First-principles data

formula & symmetry & case & method & remark & result & measured \\
\hline
chalcopyrite copper aluminum diselenide & - & - & GGA-PBE & - & density 4.631 g cm⁻³; average distance from each atom to its closest neighbor 2.434 Å; lattice constant a 5.652 Å; c 11.16 Å; average distance from the Al site to its 4 nearest neighbors 2.430 Å & density 4.7 g/cm³ (chalcopyrite), a = 5.617, c = 10.922 Å (diffraction) \\
Bi2RuFeO6 & R3 & +1.5% uniaxial strain along [0001] & r²SCAN & - & total magnetic moment per atom 0.4 Bohr magnetons per atom & - \\
TaSnPt2Te8 & P2/m, no. 10 & - & r2SCAN+D3(BJ) & - & density 8.491 g cm⁻³; average distance from each atom to its closest neighbor 2.752 Å; lattice constant a 5.901 Å; b 8.193 Å; c 6.919 Å; conventional-cell β 90.07 deg & - \\
Pb4SSeTe2 & C2/m, no. 12 & - & GGA-PBE & doubtful & hole eff. mass (directional harmonic avg.) 0.133 m0 & - \\
SrCaZrTiO6 & F-43m & - & HSE & - & calculated energy gap 4.0 eV & - \\
Ge2In2S5 & - & sheet & r²SCAN & - & average distance from each atom to its closest neighbor 2.613 Å; distance between the outermost atomic planes 12.18 Å; lattice constant a 3.823 Å; average distance from the In site to its 6 nearest neighbors 2.681 Å & - \\
NaLiFe2P2 & P4mm, no. 99 & - & MACE-MPA-0 (machine-learned potential) & - & bulk modulus K 50 GPa & - \\
SrAlGeH & P3m1 & - & LDA & - & calculated direct gap E_g,dir 1.331 eV & - \\
In2GaAs2Sb & Imm2, no. 44 & +0.75% equibiaxial strain in (001) & GGA-PBE & - & lattice constant a 4.404 Å; b 4.427 Å; c 18.47 Å; density 5.266 g cm⁻³; average distance from each atom to its closest neighbor 2.651 Å; shortest bond length from As to its first coordination sphere 2.579 Å & - \\
antimony selenobromide & Pnma, no. 62 & - & MS2 & doubtful: it includes the strain energy of another functional's geometry & formation energy -0.5 eV atom⁻¹ & - \\
W5MoN6 & Pmm2, no. 25 & - & PW91 & doubtful: it includes the strain energy of another functional's geometry & formation energy -0.2 eV atom⁻¹ & - \\
yttria & P-42_1c, no. 114 & - & r²SCAN & - & electron band mass 0.53 m0 & - \\
TaSnS8 & P422, no. 89 & - & GGA-PBEsol & doubtful: it includes the strain energy of another functional's geometry & formation energy -0.4 eV atom⁻¹ & - \\
Hf2P3I3 & Pm, no. 6 & +1.6% equibiaxial strain in (001) & PBE+D3(BJ) & - & lattice constant a 5.884 Å; b 3.855 Å; c 9.006 Å; density 6.800 g cm⁻³; average distance from each atom to its closest neighbor 2.623 Å; shortest bond length from Hf to its first coordination sphere 2.516 Å & - \\
MnFeNi2P2 & Pmn2_1, no. 31 & uniaxially strained by -1% along [100] & GGA-PBE & - & mean density of states in a window of roughly ±0.4 eV centred on E_F 0.698 states/eV per atom; spin polarization near the Fermi level -51.49 %; largest local spin magnetic moment μ_spin 2.112 Bohr magnetons; elastic strain energy 0.619 meV per atom; applied uniaxial stress (σ > 0 for tension) -1.719 GPa & - \\
Sc3InN4 & Cmmm, no. 65 & +2.4% equibiaxial strain in (001) & LDA & - & calculated direct gap E_g,dir 0.514 eV & - \\
Ge5Si3 & P3m1, no. 156 & uniaxially strained by +2.4% along [1-100] & GGA-PBEsol & - & min. optical phonon freq. at Γ (imag. as negative) 50.15 cm^-1 & - \\
zirconium germanate & Pmn2_1, no. 31 & +1.5% equibiaxial strain in (100) & r²SCAN & - & volume 11 Å³/atom & unstrained ZrGeO4 (I41/a): volume 10.41 Å³/atom (diffraction) \\
Zn5S3SeTe & Imm2 & -0.5% biaxial strain in the (001) plane & r²SCAN & - & lattice constant a 3.947 Å; b 3.949 Å; c 27.88 Å; density 4.812 g cm⁻³; average distance from each atom to its closest neighbor 2.397 Å; shortest bond length from S to its first coordination sphere 2.355 Å & - \\
HfZr2O6 & Immm, no. 71 & - & LDA & - & maximum distance from Hf to its first-shell neighbors 2.165 Å & - \\
wurtzite zinc selenide & P6_3mc, no. 186 & - & GGA-PBEsol & - & density 5.337 g cm⁻³; average distance from each atom to its closest neighbor 2.442 Å; lattice constant a 3.982 Å; c 6.543 Å; average distance from the Se site to its 4 nearest neighbors 2.443 Å & density 5.26 g/cm³ (wurtzite, 300 K), a = 3.996, c = 6.55 Å (wurtzite) \\
Ca4PSbO & I4mm, no. 107 & +1.6% equibiaxial strain in (001) & GGA-PBEsol & - & volume 24 Å³/atom & - \\
Al4Te2SeS & P3m1, no. 156 & - & PBE+D3(BJ) & - & electron band mass 0.44 m0 & - \\
WPI & - & isolated sheet, using the WPBr cell parameters & GGA-PBE & doubtful: the gap is so narrow that the bands may be crossed or inverted & calculated direct gap E_g,dir 0.246 eV & - \\